First-principles data

Al3Co4Ir4Rh (P2/m) | DFT (PBEsol) | density of states within about 0.4 eV of the Fermi level: 1.190 states/eV per atom | spin polarisation near the Fermi level: -28.43 % | largest spin moment on one atom: 1.118 μB
AgCdMgSc3 (I4/mmm), (110) in-plane biaxial strain of -2% | r2SCAN+SOC | density of states within about 0.4 eV of the Fermi level: 0.866 states/eV per atom
Se8SnTa2V (P3m1) | DFT (r2SCAN) | density of states within about 0.4 eV of the Fermi level: 0.439 states/eV per atom | spin polarisation near the Fermi level: 34.30 % | largest spin moment on one atom: 1.411 μB
Au2U (Cmmm), biaxially strained by +3% in the (001) plane, cell otherwise fixed | r2SCAN-L (remark: doubtful: the cells may be in different spin or electronic states, so their differences needn't come from the stated change) | density of states within about 0.4 eV of the Fermi level: 1.290 states/eV per atom | largest spin moment on one atom: 2.914 μB; vs measured: unstrained Au2U (P6/mmm): ordered moment 1 μB (for U, 2 K, magnetometry and neutron diffraction)
9R-BaO3Ru (R-3m), +1.5% uniaxial deformation along [1-100] | DFT (r2SCAN) | density of states within about 0.4 eV of the Fermi level: 0.594 states/eV per atom | energy relative to the unstrained cell: 1.256 meV/atom | uniaxial stress, positive in tension: 2.117 GPa
In3Rh (P4_2/mnm), under 8 GPa pressure | DFT (r2SCAN) | density of states within about 0.4 eV of the Fermi level: 0.241 states/eV per atom
Cd3Se4Sn3Te2 (C2/m) | DFT (r2SCAN) | density of states within about 0.4 eV of the Fermi level: 0.161 states/eV per atom
CrTa11 (Cmmm) | N12 | density of states within about 0.4 eV of the Fermi level: 1.246 states/eV per atom
Cu2PbTe4Zn (Aem2), fixed Cu2ZnGeTe4 cell | DFT (r2SCAN) | density of states within about 0.4 eV of the Fermi level: 0.382 states/eV per atom
ordered MoReS1.5Te2.5 (P3m1), under 2 GPa pressure | r2SCAN+rVV10 | density of states within about 0.4 eV of the Fermi level: 0.386 states/eV per atom | spin polarisation near the Fermi level: 21.08 % | largest spin moment on one atom: 0.610 μB
CuS4W (P2/c), under 2 GPa pressure | DFT (PBEsol) | density of states within about 0.4 eV of the Fermi level: 0.515 states/eV per atom
Bi2O7Zn2 (C2/m) | DFT (PBEsol) | density of states within about 0.4 eV of the Fermi level: 0.386 states/eV per atom
Ni5Al6 (Immm), +2% biaxial strain in the (001) plane | vdW-DF-cx | density of states within about 0.4 eV of the Fermi level: 0.402 states/eV per atom
GaMn6Sn5Zr (P-6m2), fixed ZrMn6GaPb5 cell | DFT (PBEsol) | density of states within about 0.4 eV of the Fermi level: 0.642 states/eV per atom | spin polarisation near the Fermi level: -12.94 % | shear modulus (Hill average): 64.78 GPa | Young's modulus (Hill average): 155.8 GPa | elastic constant C11: 197.6 GPa | elastic constant C12: 48.83 GPa
ordered PbGe0.25Si1.75 (P3m1), fixed Sn4GeSi7 cell | LAK | density of states within about 0.4 eV of the Fermi level: 0.226 states/eV per atom
Br5ClCrCs2 (I4mm), AFM, alternating (110) planes | DFT (PBEsol) | density of states within about 0.4 eV of the Fermi level: 0.986 states/eV per atom | largest spin moment on one atom: 2.183 μB | energy relative to the ferromagnetic start: 27.69 meV per Cr atom
Cr5Nb6Ni (Immm) | hybrid DFT (HSE06) | density of states within about 0.4 eV of the Fermi level: 0.619 states/eV per atom
AgCoNiSb4 (C2/m), (010) in-plane biaxial strain of -1% | DFT (r2SCAN) | density of states within about 0.4 eV of the Fermi level: 0.503 states/eV per atom
Ir2Mn3Ni6Pd (Pmm2) | DFT (r2SCAN) | density of states within about 0.4 eV of the Fermi level: 0.754 states/eV per atom | spin polarisation near the Fermi level: 0.35 % | largest spin moment on one atom: 3.698 μB
Cr8N (P4_2/mnm), fixed V8N cell | DFT (r2SCAN) | density of states within about 0.4 eV of the Fermi level: 1.005 states/eV per atom | shear modulus (Hill average): 89.68 GPa | Young's modulus (Hill average): 223.4 GPa | elastic constant C11: 252.7 GPa | elastic constant C12: 111.8 GPa | elastic constant C13: 66.76 GPa
B2Y (P6/mmm), fixed NpB2 cell | DFT (PBEsol) | density of states within about 0.4 eV of the Fermi level: 0.488 states/eV per atom | shear modulus (Hill average): 158.1 GPa | Young's modulus (Hill average): 389.7 GPa | elastic constant C11: 440.1 GPa | elastic constant C12: 156.9 GPa | elastic constant C13: 150.3 GPa
HfMn2Ta (P4/mmm) | MGGAC | density of states within about 0.4 eV of the Fermi level: 0.724 states/eV per atom | spin polarisation near the Fermi level: -48.03 % | largest spin moment on one atom: 0.415 μB
Sb2As2Te3 (Pm), at 1.5 GPa | OFR2 | density of states within about 0.4 eV of the Fermi level: 0.183 states/eV per atom
Mn3Pd (P-4m2) | DFT (LDA) | density of states within about 0.4 eV of the Fermi level: 1.168 states/eV per atom | largest spin moment on one atom: 2.686 μB
ordered SrMg0.25Zn0.75 (Cmmm) | DFT (PBEsol) | density of states within about 0.4 eV of the Fermi level: 0.740 states/eV per atom | energy relative to the P4/mmm order: -12.21 meV/atom
GdFeO3-type O3RuSr | DFT (r2SCAN) | density of states within about 0.4 eV of the Fermi level: 0.284 states/eV per atom | spin polarisation near the Fermi level: -89.39 % | largest spin moment on one atom: 1.256 μB; vs measured: ordered moment 1.4 μB (for Ru, at a low temperature, by neutron diffraction, on a powder)
hexagonal Laves phase Co3GeMn2, (11-20) in-plane biaxial strain of -1% | r2SCAN+rVV10 | density of states within about 0.4 eV of the Fermi level: 0.592 states/eV per atom | spin polarisation near the Fermi level: -46.18 % | largest spin moment on one atom: 3.872 μB
S7TaTeW3 (P3m1) | r2SCAN+D3(BJ) | density of states within about 0.4 eV of the Fermi level: 0.201 states/eV per atom
Mo3NbS8 (Imm2) | r2SCAN-L | density of states within about 0.4 eV of the Fermi level: 0.291 states/eV per atom
Fe6N2Si3 (R-3m), under 6 GPa pressure | DFT (r2SCAN) (remark: doubtful) | density of states within about 0.4 eV of the Fermi level: 0.616 states/eV per atom | spin polarisation near the Fermi level: -18.91 % | largest spin moment on one atom: 3.012 μB
Fe2Ge2U (I4/mmm) | r2SCAN+SOC (remark: doubtful) | density of states within about 0.4 eV of the Fermi level: 0.883 states/eV per atom | largest spin moment on one atom: 2.275 μB | largest orbital moment on one atom, in size: 1.129 μB
RhCuF6 (Cm) | OFR2 | density of states within about 0.4 eV of the Fermi level: 0.503 states/eV per atom | spin polarisation near the Fermi level: -45.22 % | largest spin moment on one atom: 0.956 μB